First-principles data

Crystal; Space group; Case; Method; V/N [Å^3/atom]; experiment
Gd3Zr2AlSn3; P63/mcm; -; PBE+U; 25.1; -
tetragonal CoPd2; I4/mmm, #139; -; mBEEF; 13.7; -
mu-phase Ta7Ni6; -; -; PBEsol; 14.1; -
monoclinic Hg2Zn4S2Te3Se; Cm, #8; -; Stillinger-Weber (force field); 26.0; -
trigonal MgLu2S3; P-3m1, #164; -; HSE03; 19.0; -
tetragonal AlCrRh4Ga2; P4/mmm, #123; -; r2SCAN; 13.5; -
trigonal Sn2GeSeTe2; P3m1, #156; -1% biaxial strain in the (0001) plane; PET-MAD-S 1.6 (machine-learned potential); 29.6; -
La4SnSbTe2; P2/m; -; BEEF-vdW; 35.6; -
wolframite-type NiMoO4; -; -; HSE06; 10.6; -
L12 TiIr3; -; at 2 GPa; HSE06; 14.0; TiIr3 (Pm-3m) at ambient pressure: volume 14.36 Å³/atom (diffraction)
tetragonal Rh2CoSi; I4/mmm, #139; -; PET-OMat-S (machine-learned potential); 12.7; -
orthorhombic NiAg8In5; Amm2, #38; -1.5% biaxial strain in the (001) plane; PET-OMAD-S (machine-learned potential); 17.7; -
tetragonal Ba2TiO4; I4/mmm, #139; -; rigid-ion Morse (force field); 15.3; Ba2TiO4 (P21/c): volume 17.61 Å³/atom (diffraction)
cubic perovskite BaNbO3; -; -; PET-MAD-S 1.6 (machine-learned potential); 13.8; volume 13.18 Å³/atom (diffraction)
PbFCl-type YOCl; -; -; r2SCAN; 16.9; volume 16.75 Å³/atom (diffraction)
rhombohedral AuTaBr6; R-3, #148; at 4 GPa; r2SCAN; 25.8; -